Benchmark for NaLa6OsI12 (R-3)

### Volume
| source | value | notes |
|---|---|---|
| HSE06 hybrid DFT | 43.79 Å³/atom | calculated |
| r2SCAN+rVV10 | 41.33 Å³/atom | calculated |
| measured | 42.10 Å³/atom | diffraction |
| measured | 42.39 Å³/atom | diffraction |